Calculated properties

scandium bismuth sulfide (ScBiS₃) in R3c, under uniaxial strain of +1.6% in the [1-100] direction, other dimensions fixed / r2SCAN (remark: without LO-TO splitting) / top optical phonon 335 cm⁻¹
Mo₂TiSi₂C₅ in P3m1 / HSE06 (remark: without LO-TO splitting) / top optical phonon 812 cm⁻¹
MgCdZnS3 in Imm2 / r2SCAN (remark: without LO-TO splitting) / top optical phonon 372 cm⁻¹
lutetium gallium aluminum oxide (LuGaAl₂O₆) in R3m / r2SCAN (remark: without LO-TO splitting) / top optical phonon 733 cm⁻¹
YZrInAl in P4mm / HSE06 (remark: without LO-TO splitting) / top optical phonon 234 cm⁻¹
gallium aluminum phosphide (GaAl₂P₃) in Imm2, at a pressure of 2 GPa / PBEsol (remark: without LO-TO splitting) / top optical phonon 453 cm⁻¹
chromium carbide (CrC₂) in P6/mmm / PBEsol (remark: not the ground state; without LO-TO splitting) / top optical phonon 1409 cm⁻¹
cadmium zinc selenide (Cd₂ZnSe₃) in P3m1 / PBEsol (remark: without LO-TO splitting) / top optical phonon 218 cm⁻¹
strontium calcium sulfide (SrCa₂S₃) in P-3m1 / GAM (remark: without LO-TO splitting) / top optical phonon 300 cm⁻¹
PbGeAs₂ in I-42d / HSE06 (remark: without LO-TO splitting) / top optical phonon 278 cm⁻¹
sodium potassium bromide (NaKBr₂) in Fm-3m / r2SCAN (remark: without LO-TO splitting) / top optical phonon 127 cm⁻¹
CdIn2SnAs4 in I-42m / PET-OMAD-S (machine-learned potential) (remark: without LO-TO splitting) / top optical phonon 221 cm⁻¹
Sr2Ru2NiIrAs4 in C222 / HSE06 (remark: without LO-TO splitting) / top optical phonon 285 cm⁻¹
Ta-Ru-Co compound TaRuCo in P6₃/mmc, [0001] axis strained uniaxially by +1.5% / PBEsol (remark: without LO-TO splitting) / top optical phonon 258 cm⁻¹
cesium zinc bismuth arsenide (CsZn₄BiAs₂) in P4/mmm, [001] axis strained uniaxially by -1% / PET-OMat-S (machine-learned potential) (remark: without LO-TO splitting) / top optical phonon 203 cm⁻¹
WSiC2 in R3m / PET-MAD-S 1.6 (machine-learned potential) (remark: without LO-TO splitting) / top optical phonon 789 cm⁻¹
barium zirconium tin oxide (Ba₂ZrSnO₆) in Fm-3m / r2SCAN (remark: without LO-TO splitting) / top optical phonon 776 cm⁻¹
ruthenium nickel silicide (RuNiSi₂) in Cm / MACE-MPA-0 (machine-learned potential) (remark: without LO-TO splitting) / top optical phonon 327 cm⁻¹
Sr3Fe2O5 in Immm / SevenNet-l3i5 (machine-learned potential) (remark: without LO-TO splitting) / top optical phonon 449 cm⁻¹
Rh₂LaB₂C in I4/mmm / r2SCAN (remark: without LO-TO splitting) / top optical phonon 1210 cm⁻¹
CdBeSi₂As₄ in I-4 / PBEsol (remark: without LO-TO splitting) / top optical phonon 479 cm⁻¹
zinc hafnium oxide (Zn₆HfO₈) in Fm-3m / MACE-MPA-0 (machine-learned potential) (remark: without LO-TO splitting) / top optical phonon 622 cm⁻¹
silver indium telluride (AgInTe₂) in I-42m, (110) plane strained biaxially by -1% / r2SCAN (remark: without LO-TO splitting) / top optical phonon 211 cm⁻¹ [lab value: unstrained AgInTe2 (I-42d): highest zone-centre phonon = 168 cm⁻¹ (far-infrared reflectivity)]
bismuth telluride (Bi₂Te₅) in C2/m / GFN1-xTB (tight binding) (remark: without LO-TO splitting) / top optical phonon 190 cm⁻¹
epsilon-Fe2N-type V₂C / PET-OMat-S (machine-learned potential) (remark: without LO-TO splitting) / top optical phonon 697 cm⁻¹
magnesium gold zinc selenide (MgAuZn₂Se₄) in I-42m / HISS (remark: without LO-TO splitting) / top optical phonon 280 cm⁻¹
Co-Ni-Ag compound CoNiAg₄ in P4/mmm / r2SCAN (remark: without LO-TO splitting) / top optical phonon 217 cm⁻¹
CuGa3Bi2Te2 in P-4m2 / r2SCAN (remark: without LO-TO splitting) / top optical phonon 211 cm⁻¹
B₂Cl₃I₃ in P-6 / rVV10 (remark: without LO-TO splitting) / top optical phonon 883 cm⁻¹
delafossite PdCoO2 in R-3m / vdW-DF2 (remark: without LO-TO splitting) / top optical phonon 627 cm⁻¹ [lab value: highest zone-centre phonon = 730 cm⁻¹ (delafossite, single crystal)]
Mg₄P₂O in I4/mmm / LDA (remark: without LO-TO splitting) / top optical phonon 590 cm⁻¹
Ba-Ga compound BaGa in R-3m, [11-20] axis strained uniaxially by +3% / r2SCAN (remark: without LO-TO splitting) / top optical phonon 211 cm⁻¹